DFT results

Calculations on a neutral Hf vacancy (site 1 of 2) in Hf4Ta2Al3C3 [C2/c] (24-atom cell) with HISS yield a density of electronic states g(E) within roughly 0.4 eV on either side of the Fermi level of 0.316 states/eV per atom. With HSE06, we obtain for the (010) surface of Pb6S2SeTe3 [C2/m] (13.2 Å film) an electron affinity (EA) of 3.5 eV. With LDA, we obtain for HgGeSe [#31] a computed band gap E_g of 0.0 eV. With LDA, we obtain for Sn_Ga (4-fold site) in Ga2Al4N3P3 [#156] (1/8 substitution) (remark: doubtful: it includes the strain energy of another functional's geometry) an energy of substitution of 1.5 eV. Calculations on Cl_Br (site 2 of 2) in CaHBr2 [#2] (1/16 substitution) with BEEF-vdW (remark: doubtful: it includes the strain energy of another functional's geometry) yield an energy of substitution of -0.4 eV. With r²SCAN, we obtain for Nb substituting for Ti in MgTiTa2O8 [C2] (1 in 4) (remark: doubtful: differences from other cells or methods may come from unequal k-meshes, smearings or other settings) a maximum local spin moment of 0.480 μB. With r2SCAN+rVV10, we obtain for a two-dimensional (2D) nanosheet of 1T'-WTe2 [#11] (1 ML) an electron work function of 4.6 eV. In experiments on WTe2 (Pmn21), the work function is 4.9 eV ((001) face, laser ARPES). Calculations on the (010) surface of Cu2ZnSiS3Te [Cm] (11.3 Å film) with HSE06 yield a computed E_g^dir of 2.678 eV. Calculations on Mg2YPd(001) [#63] (d_slab = 8.2 Å) with PET-OMat-S (machine-learned potential) yield a surface energy γ of 0.9 J m⁻². With PBEsol, we obtain for a film, in (001) orientation, of La3Ag2Al4 (~8 Å thick, indexed on the ordered crystal's axes, outermost Al replaced by Zn) a computed band gap E_g of 0.0 eV. With r²SCAN, we obtain for SrCO3 [#11] a directionally averaged hole effective mass (harmonic mean) of 2.022 m0. With PBEsol, we obtain for InAl3As4(11-20) [#156] (d_slab = 6.1 Å) an electron affinity (EA) of 4.5 eV. Calculations on InAl3Te4 [#186] with DD-PBE0 yield a computed widest band gap in the vicinity of the Fermi level of 1.472 eV and a computed ε(lowest unoccupied) − ε(highest occupied) of 1.472 eV. Calculations on Bi substituting for Sn in Sr2Rh3Sn [R-3m] (1 in 4) with LDA yield an energy of substitution of 0.6 eV. Calculations on CoNi2(0001) [#164] (d_slab = 12.0 Å) with PBEsol yield a surface energy γ of 2.2 J m⁻². Calculations on the (110) surface of Al2CO [I-42d] (4.7 Å film) with r²SCAN yield a surface energy γ of 2.2 J m⁻².